Simulation summary

tetragonal CoPtPdSi₃ (#99) by MACE-MPA-0 (machine-learned potential) (remark: doubtful: it relaxed to a cell whose proportions differ from the given one's by over 8%) → volume 12.9 Å³/atom
trigonal MgCd₂S₃ (#156) by GGA-PBEsol → volume 24.0 Å³/atom
hexagonal BaPdP (#194) by vdW-DF-cx → volume 24.0 Å³/atom
Ti5Pt3 (P-4m2) by r2SCAN meta-GGA → volume 15.6 Å³/atom
γ-indium monoselenide by rev-vdW-DF2 → volume 29.9 Å³/atom
trigonal Hf₃SSe₃Te₂ (#156) by r2SCAN+D3(BJ) → volume 26.4 Å³/atom
rhombohedral SnHg₂ZnTe₄ (#160) by GGA-PBEsol → volume 35.1 Å³/atom
tetragonal IrAl₈ (#139), -1.5% biaxial strain parallel to (110) by GGA-PBEsol → volume 15.0 Å³/atom
rhombohedral Co₃PtCu (#160), pressure: 7.5 GPa by EAM (force field) → volume 11.6 Å³/atom
tetragonal KV₂S₂O (#123) by HSE06 hybrid DFT → volume 18.3 Å³/atom
Pd4Ag5 (Immm), -1.5% biaxial strain in the (100) plane by r2SCAN meta-GGA → volume 15.9 Å³/atom
monoclinic dibarium trisilicate (#4), +0.75% biaxial strain parallel to (001) by r2SCAN+D3(BJ)-ATM → volume 15.7 Å³/atom; vs measured: unstrained Ba2Si3O8 (P21): volume = 15.67 Å³/atom (diffraction)
Ru2Co3Si10 (R-3m), at 5 GPa by GGA-PBEsol → volume 13.1 Å³/atom
cubic palladium diselenide (#205), pressure: 5 GPa by GGA-PBEsol → volume 18.5 Å³/atom; vs measured: PdSe2 (Pbca) at ambient pressure: volume = 21.20 Å³/atom (diffraction)
triclinic C₄Cl₄S₃ (#2), -0.75% biaxial strain parallel to (001) by MACE-MPA-0+D3(BJ) (machine-learned potential) (remark: doubtful: it relaxed to a cell whose proportions differ from the given one's by over 8%) → volume 22.2 Å³/atom; vs measured: unstrained C4Cl4S3 (P-1): volume = 21.18 Å³/atom (180 K, diffraction)
rhombohedral Al₂AgCu₄ (#160) by EAM (force field) → volume 14.2 Å³/atom
monoclinic Ba₃Ga₄Ge₂ (#12), -0.75% biaxial strain parallel to (001) by r2SCAN meta-GGA → volume 27.8 Å³/atom
La3Au3Bi4 (I-43d), at 1 GPa by HSE06 hybrid DFT → volume 27.4 Å³/atom
monoclinic Ga₇P₂As₃Sb₂ (#8), pressure: 0.5 GPa by WC → volume 23.6 Å³/atom
monoclinic Ca₂FeBiO₆ (#12) by DFT-LDA (remark: not the ground state; doubtful) → volume 12.1 Å³/atom
RbAuH2S2 (Pm) by rev-vdW-DF2 → volume 21.1 Å³/atom
FeCo7 (Fm-3m), +2% biaxial strain in the (001) plane by GGA-PBEsol → volume 10.6 Å³/atom
Hf3Pd4Si4 (Immm) by MS-PBEl → volume 15.8 Å³/atom
VCo4Ga3 (Cmmm), Cmmm order with 33% unlike pairs by r2SCAN meta-GGA → volume 11.7 Å³/atom